NaScF4 (space group Cc) was studied in r2SCAN, of the electrons alone, at long wavelengths, where its refractive index equals 1.499 and its Δn equals 0.045. Measurements on NaScF4 (hexagonal) find a refractive index of 1.431 (at 589 nm, in the basal plane).
BaNaSb (space group Pnma) was studied in r2SCAN+rVV10, where its hole effective mass in the heaviest direction equals 1.20 m₀, its energy separation between the highest and second-highest valence bands at the VBM k-point equals 0.02 eV, its closest approach in energy of the next band to the lowest conduction band in the vicinity of the CBM equals 0.36 eV, its minimum energy spacing between the highest and second-highest valence bands near the band edge equals 0.00 eV and its heavier-carrier mean m* equals 0.74 m₀.
Within a calculation of effective masses (r2SCAN on HSE06+D3's structure, without spin-orbit coupling), dicesium selenide (space group Pnma) is found to have a ⟨m$_h$*⟩ of 2.07 m₀, an electron effective mass for density of states calculations of 0.31 m₀, an electron effective mass in the lightest direction of 0.31 m₀, a largest principal value of the conduction-band effective mass tensor of 0.35 m₀, an energy of the next band above the CBM at the same k-point, relative to the CBM of 0.22 eV and a hole DOS mass of 3.34 m₀.
Within PET-MAD, LaOsPO (space group P4/nmm) is found to have a (∂P/∂T)_V at 300 K (MLIP) of 2.27 MPa/K.
Within r2SCAN+rVV10, RbPH$_2$S$_4$ (space group Fdd2) is found to have a volumetric mass density of 2.17 g/cc, an energy above the lowest-energy combination of other phases of 37 meV per atom and a cohesive energy of 3.21 eV per atom.
Within r2SCAN, HgLi$_9$ (space group R$\bar{3}$m) is found to have a total solar absorptance of a smooth, flat surface of 9 %, a Q$_{LSP}$ (−ε′/ε″) at 555 nm of 7.30, a spectral reflectance at 555 nm of 92 %, a daylight transmittance at a film thickness of 10 nm of 66 %, a difference in reflectivity between polarization directions at a wavelength of 555 nm of 0 points and a median-to-maximum ratio of the plasma frequencies along the three principal axes of 1.
CuYSi (space group P$\bar{6}$m2) was studied in r2SCAN, where its volumetric mass density equals 5.31 g/cc, its energy above the lowest-energy combination of other phases equals 24 meV per atom and its DOS at the Fermi level equals 0.50 per eV per atom.
Within r2SCAN+D4, Li2PtH2 (space group I4/mmm) is found to have a volumetric mass density of 7.25 g/cc, an energy above the lowest-energy combination of other phases of -30 meV per atom and a DOS at the Fermi level of 0.10 per eV per atom.
Ir$_2$KSb$_2$ (space group I4/mmm) was studied in r2SCAN+rVV10, where its spectral width of the transparent region above the lowest plasmon frequency equals 0.00 eV, its spectral bandwidth of optical hyperbolicity equals 0.00 eV, its chroma C* equals 8, its color coordinate L* equals 73, its CIE a* equals -2 and its b* (yellowness/blueness) equals 7.
rock-salt zirconium(III) nitride was studied in r2SCAN, where its mean atomic volume equals 12.1 Å^3/atom. Experimentally, ZrN (Fm-3m) has a volume of 11.99 Å³/atom (diffraction).
Within time-dependent LDA, PtTcB (space group R$\bar{3}$m) is found to have a main EELS peak energy (TDDFT) of 29.3 eV.
Within r2SCAN, PbHgMg (space group P4mm) is found to have a spectral bandwidth of optical hyperbolicity of 0.00 eV, a chroma C* of 2, a color coordinate L* of 92, a CIE a* of -2, a b* (yellowness/blueness) of 2 and a smallest principal value of ħω_p of 5.54 eV.
Within HSE06, SnLaKSe$_3$ (space group Pnma) is found to have a calculated E$_{gap}$ of 1.35 eV.
NbKBr$_6$ (space group Cm) was studied in r2SCAN+rVV10, where its formation enthalpy equals -1.25 eV per atom.
lithium persulfide (space group P4$_2$/mnm) was studied in r2SCAN, where its volumetric mass density equals 1.67 g/cc, its energy above the lowest-energy combination of other phases equals 50 meV per atom and its cohesive energy equals 3.35 eV per atom.
Within r2SCAN+rVV10, TiIrBi (space group F-43m) is found to have a volumetric mass density of 12.24 g/cc, an energy above the lowest-energy combination of other phases of 82 meV per atom and a cohesive energy of 5.57 eV per atom.
Within r2SCAN+rVV10, Cu2C6N5H4Br (space group Cc) is found to have a volumetric mass density of 2.91 g/cc, an energy above the lowest-energy combination of other phases of 268 meV per atom and a cohesive energy of 4.90 eV per atom.
Ga$_3$Ba$_3$Si$_2$AsO$_{14}$ (space group P321) was studied in r2SCAN (remark: without LO-TO splitting), where its highest optical phonon frequency at Γ equals 1001 cm-1.
TlSbS2 (space group R-3m) was studied in PBE, where its formation enthalpy equals -0.33 eV per atom.
Within r2SCAN with spin-orbit coupling, Bi2CdHfO6 (space group R3) is found to have a VBM spin splitting (r2SCAN) of 15 meV, a conduction-band-edge spin splitting calculated with r²SCAN of 362 meV, a Rashba parameter at the conduction band minimum (r2SCAN) of 1.18 eV Å, a fraction of the CBM spin texture along a single axis (r2SCAN) of 97 % and an overall uniaxial spin fraction at the conduction band minimum in r²SCAN of 88 %.
Within r2SCAN, Zn$_2$Rh (space group Cmcm) is found to have a mean atomic volume of 13.4 Å^3/atom.
Rh$_6$HfSi$_4$ (space group P$\bar{6}$m2) was studied in r2SCAN, where its total magnetic moment per atom equals 0.00 μB/atom.
MoTiS$_2$ (space group P$\bar{6}$m2) was studied in r2SCAN, where its total magnetic moment per atom equals 0.00 μB/atom.
Within r2SCAN+rVV10, Ba$_2$TlNaTe$_4$ (space group I$\bar{4}$2m) is found to have a mean atomic volume of 34.6 Å^3/atom.
Within r2SCAN, antifluorite dimagnesium germanide (space group Fm$\bar{3}$m) is found to have a mean atomic volume of 21.5 Å^3/atom.
rhodium diarsenide (space group Pa$\bar{3}$) (wavelength: 800, thickness: 10) was studied in PBEsol, from the optical spectrum, where its intraband plasma frequency equals 3.60 eV.
ReNaO$_3$ (space group Pm$\bar{3}$m) was studied in PBEsol, from the Fermi surface, where its ⟨ω$_p$⟩ equals 6.15 eV.
3R-ScAgO$_2$ was studied in DD-r2SCANH with spin-orbit coupling, where its DD-r²SCANH E$_g$(min. direct) − E$_g$(fundamental) equals 0.64 eV.
stannous monofluorophosphate (space group P$\bar{3}$) was studied in r2SCAN+rVV10, where its formation enthalpy equals -2.20 eV per atom.
NaAsS$_2$ (space group Cc) was studied in r2SCAN, where its volumetric mass density equals 2.83 g/cc, its energy above the lowest-energy combination of other phases equals -42 meV per atom and its cohesive energy equals 3.18 eV per atom. Experiment gives NaAsS2 (monoclinic, P21/c) a density of 2.86 g/cm³ (directly measured density).
Within HSE06, CdPbF$_6$ (space group R$\bar{3}$) is found to have a calculated E$_{gap}$ of 4.30 eV.
Within PBEsol, Li$_2$SO$_4$·H$_2$O (space group P1) is found to have a volumetric mass density of 2.08 g/cc. When Li2SO4(H2O) (monoclinic, P21) is measured, the density is 2.06 g/cm³.